First-principles data

Formula	Space group	System	experiment	Theory	Remark	Highest Γ-point phonon frequency [cm^-1]
Sn3MoS8	P-6m2	-	-	PBE+D3(BJ)	without LO-TO splitting	385
C1 Ga2 S1	P3m1	+3.6% (10-10) biaxial strain	-	DFT (PBEsol)	without LO-TO splitting	607
zinc-blende GaAs	F-43m	-0.8% uniaxial strain along [110]	unstrained GaAs (F-43m): highest zone-centre phonon 269 cm⁻¹ (far-infrared ellipsometry)	DFT (PBE)	without LO-TO splitting	253
InGaN2	R3m	-	-	CHGNet 0.3.0 (machine-learned potential)	without LO-TO splitting	564
SnP3	R-3m	at 8 GPa	-	PET-MAD-S 1.6 (machine-learned potential)	without LO-TO splitting	398
ordered Cd0.5Zn0.5Te	R3m	-2.25% (0001) biaxial strain, out-of-plane dimension fixed	-	DFT (PBEsol)	without LO-TO splitting	194
Ge1 N8 Si2 Sn3	Pm	-	-	MACE-MPA-0 (machine-learned potential)	without LO-TO splitting	828
anatase-type ZrO2	I41/amd	-1.5% uniaxial strain along [001]	unstrained ZrO2 (monoclinic, P21/c): highest zone-centre phonon 753 cm⁻¹ (powder, Raman spectroscopy)	DFT (PBEsol)	without LO-TO splitting	609
Co3Au	Pm-3m	-	-	PET-OMat-S (machine-learned potential)	without LO-TO splitting	224
Mg3As2	P-3m1	on the lattice of Mg3Sb2	-	r2SCAN meta-GGA	without LO-TO splitting	233
Ca2 O6 Sn1 Zr1	I4/m	-	-	rigid-ion Morse (force field)	without LO-TO splitting	929
Co2 Pt2 Zr1	I4/mmm	-	-	MACE-MPA-0 (machine-learned potential)	without LO-TO splitting	186
Hg2 Mn1 Sn2	Fmmm	-	-	MACE-MPA-0 (machine-learned potential)	without LO-TO splitting	231
PbSi7C8	P3m1	-	-	SevenNet-0 (machine-learned potential)	without LO-TO splitting	844
wurtzite ZnO	P63mc	-	highest zone-centre phonon 551.7 cm⁻¹ (single crystal, 10 K, inelastic neutron scattering)	PET-OMAD-S (machine-learned potential)	without LO-TO splitting	524
O4 Ti1 V1	P2_1/m	-	-	MACE-MPA-0 (machine-learned potential)	without LO-TO splitting	945
NbSe2	-	sheet, -1.2% biaxial strain in its plane	-	GFN1-xTB (tight binding)	without LO-TO splitting	276
GaAlPSb	R3m	-1.5% biaxial strain in the (10-10) plane	-	PET-OMat-S (machine-learned potential)	without LO-TO splitting	378
alpha-cristobalite SiO2	P4_12_12	P = 4 GPa	SiO2 (P41212) at ambient pressure: highest zone-centre phonon 1196 cm⁻¹ (powder, infrared spectroscopy)	DFT (PBEsol)	without LO-TO splitting	1139
AlB3As4	P-43m	-	-	DFT (PBEsol)	without LO-TO splitting	635
Bi2 Ge1 Te4	I-4m2	-	Bi2 Ge1 Te4 (R-3m): highest zone-centre phonon 152 cm⁻¹ (single crystal, 300 K, Raman scattering)	SevenNet-0 (machine-learned potential)	without LO-TO splitting	102
2H-Si	-	+0.5% [1-100] uniaxial strain	unstrained Si (4-layer polytype, P63/mmc): highest zone-centre phonon 516 cm⁻¹ (powder, Raman at room temperature)	modified Tersoff (force field)	without LO-TO splitting	620
Mo3 Pd1	Pm-3m	lattice fixed to that of Mo3Ni	-	DFT (PBEsol)	without LO-TO splitting	282
La1 Si1	Cmcm	lattice fixed to that of YbSi	-	r2SCAN meta-GGA	without LO-TO splitting	402